| crystal | symmetry | case | theory | result | measured |
|---|---|---|---|---|---|
| chalcopyrite AgAlS2 | - | In replacing Ag, substitution level 1/8 | PBEsol | calculated largest E_g near the Fermi energy 0.759 eV; calculated HOMO-LUMO energy gap ΔE_HL 0.182 eV | undoped AgAlS2 (I-42d): band gap 3.13 eV (single crystal, room-temperature gap) |
| CoNi2InSb | P-6m2 | (11-20) surface, 6.2 Å film | r2SCAN+rVV10 | calculated VBM–CBM gap 0.00 eV | - |